formula; space group; system; observed; functional; remark; average volume per atom [Å^3/atom]
P-Cu2S4W; -; -; -; PBE+D3(BJ); -; 21
monoclinic LaTe4V; No. 10; -; -; PBE+D3(BJ); -; 31
In4GaAl2P7; R3m; -3% uniaxial strain along [0001]; -; GFN1-xTB (tight binding); -; 24
tetragonal CoFe2O6Sr3; No. 123; -; -; PET-OMat-S (machine-learned potential); -; 14
Co2TlS2; I4/mmm; -; volume = 18.13 Å³/atom (diffraction); rev-vdW-DF2; -; 18
orthorhombic C2Ge2Si3Sn; No. 25; -0.75% strain applied along the [010] axis; -; PET-OMAD-S (machine-learned potential); doubtful: it relaxed to a cell whose proportions differ from the given one's by over 8%; 16
hexagonal CaCo10Ti; No. 191; -3% (0001) biaxial strain; -; PET-OMat-S (machine-learned potential); -; 13
rhombohedral O2Si; No. 155; -; O2Si (P3121): volume = 12.58 Å³/atom (diffraction); rigid-ion Morse (force field); -; 16
hexagonal BCGd3Pd7; No. 194; -; -; PBE+U; -; 17
orthorhombic Ge2Si3Sn; No. 44; -1.6% strain applied along the [100] axis; -; LDA; -; 22
Cs2NaCuO2; C2/m; -; -; PBEsol; -; 30
tetragonal Ba2Cl3Hf2N3; No. 115; -; -; PBE; -; 21
rhombohedral CuHfSeTe; No. 160; under 8 GPa; -; PBE; -; 20
hexagonal CoNiRu2; No. 187; -; -; MACE-MPA-0 (machine-learned potential); -; 13
WMo3S8; P-6m2; -2.4% biaxial strain in the (0001) plane; -; GFN1-xTB (tight binding); doubtful: it relaxed to a cell whose proportions differ from the given one's by over 8%; 17
monoclinic Ge2O8TiZr; No. 3; +0.75% (001) biaxial strain; -; rigid-ion Morse (force field); -; 12